{"formula": "rhombohedral CrInO3", "sg": "R3c, no. 161", "xc": "r²SCAN+rVV10", "shear modulus [GPa]": 94, "Young's modulus [GPa]": 244}
{"formula": "rhombohedral Al4CdP4Se", "sg": "R3m, no. 160", "xc": "HSE06", "calculated least direct gap [eV]": 3.09}
{"formula": "SiS", "sg": "Cmc21", "xc": "r²SCAN+rVV10 for the defects, against the other code's G0W0 band edges", "p-type doping limit above G0W0's valence-band top [eV]": -1.01}
{"formula": "rutile ZnF2", "sg": "P42/mnm", "xc": "r²SCAN+rVV10", "net moment [μB/atom]": 0.00}
{"formula": "rhombohedral HgTl6", "sg": "R-3, no. 148", "xc": "r²SCAN+rVV10", "elongation of the equilibrium shape": 1.04, "flatness of the equilibrium shape": 1, "share of the equilibrium shape on its main form of face [%]": 29, "mean surface energy of the equilibrium shape [J/m²]": 0.48, "formation energy of a 5 nm particle [eV per atom]": 0.112, "sphericity of the equilibrium shape": 0.96}
{"formula": "rhombohedral Bi2Se6Sr3", "sg": "R-3m, no. 166", "xc": "HSE06+D3", "net moment [μB/atom]": 0.00}
{"formula": "tetragonal N5Sc4Ti", "sg": "I4/mmm, no. 139", "xc": "r²SCAN+rVV10", "bulk modulus [GPa]": 230}
{"formula": "monoclinic Ag2STe3", "sg": "Cc, no. 9", "xc": "r²SCAN+rVV10", "net moment [μB/atom]": 0.00}
{"formula": "orthorhombic BNiV", "sg": "Pnma, no. 62", "xc": "r²SCAN", "bulk modulus [GPa]": 280}
{"formula": "rhombohedral Co3Li2NbO8", "sg": "R-3m, no. 166", "xc": "r²SCAN+rVV10", "energy of formation [eV/atom]": -1.96}
{"formula": "Mg8Sn8Sb15Se", "sg": "C2", "xc": "HSEsol", "density [g/cm³]": 4.73, "energy above competing phases [meV/atom]": 74}
{"formula": "cubic BiMn7O12", "sg": "Im-3, no. 204", "xc": "r²SCAN", "volume [Å³/atom]": 10.3}
{"formula": "Rb4HfSe4", "sg": "P42/nmc", "xc": "r²SCAN+rVV10", "volume [Å³/atom]": 37.6}
{"formula": "γ-titanium monoaluminide", "xc": "revTPSS", "energy of formation [eV/atom]": -0.41, "experimental value": "formation enthalpy -72.7 kJ/mol"}
{"formula": "orthorhombic Fe6Ga6Tb", "sg": "Immm, no. 71", "xc": "r²SCAN", "shear modulus [GPa]": 72, "Young's modulus [GPa]": 182}
{"formula": "orthorhombic B3CNb3", "sg": "Cmcm, no. 63", "xc": "r²SCAN", "net moment [μB/atom]": 0.00}
{"formula": "trigonal AuGa3Y2", "sg": "P3m1, no. 156", "xc": "r²SCAN", "energy of formation [eV/atom]": -0.82}
{"formula": "trigonal K3O6RbTe2", "sg": "P3, no. 143", "xc": "r²SCAN+rVV10", "volume [Å³/atom]": 20.1}
{"formula": "rhombohedral CoN32Si15", "sg": "R-3, no. 148", "xc": "HSE06", "calculated band gap [eV]": 2.04}
{"formula": "tetragonal Sr12Al14O33 (S12A7)", "sg": "I-4, no. 82", "case": "start: r²SCAN", "xc": "GW (G₀W₀@r²SCAN)", "calculated band gap [eV]": 3.60}
{"formula": "trigonal Bi2Pb5Se8", "sg": "P-3m1, no. 164", "xc": "r²SCAN+rVV10", "net moment [μB/atom]": 0.00}
{"formula": "rhombohedral Hf7O16Sr2", "sg": "R-3, no. 148", "xc": "DD-r²SCANH with spin-orbit coupling", "excess of the least direct gap over the band gap by DD-r2SCANH [eV]": 0.23}
{"formula": "orthorhombic FeN48W23", "sg": "C222, no. 21", "xc": "r²SCAN", "net moment [μB/atom]": 0.00}
{"formula": "monoclinic CdC5N4H5Cl3", "sg": "P21/c, no. 14", "xc": "r²SCAN+rVV10", "density [g/cm³]": 2.37, "energy above competing phases [meV/atom]": 219, "cohesive energy [eV/atom]": 4.45}